Computed values

HSE06 gives Ag4Cu5Al3 (P3m1) an average volume per atom of 14.6 Å³/atom.

HSE06 gives zincblende MgTe (ε_[111] = -3%, uniaxial) an average volume per atom of 33.2 Å³/atom. When unstrained MgTe (P63mc) is measured, the volume is 33.00 Å³/atom (diffraction).

HISS gives Zr2Co2Cu (C2/c) an average volume per atom of 15.4 Å³/atom.

PET-MAD-S 1.6 (machine-learned potential) predicts that MgHfN2 (P3m1) (biaxially strained by -1.5% in the (11-20) plane) has an average volume per atom of 12.1 Å³/atom.

LDA predicts that CdAsI (P2_1/m) (biaxially strained by +1.5% in the (001) plane) has an average volume per atom of 31.2 Å³/atom.

r2SCAN gives Mg3Ni2PdGa3 (P-6) (ε_[11-20] = +1%, uniaxial) an average volume per atom of 15.0 Å³/atom.

PBEsol predicts that Ti5Mg2 (C2/m) has an average volume per atom of 17.5 Å³/atom.

r2SCAN gives ScAg2O4 (I4_1/a) (ε_[001] = +1.5%, uniaxial) an average volume per atom of 11.6 Å³/atom.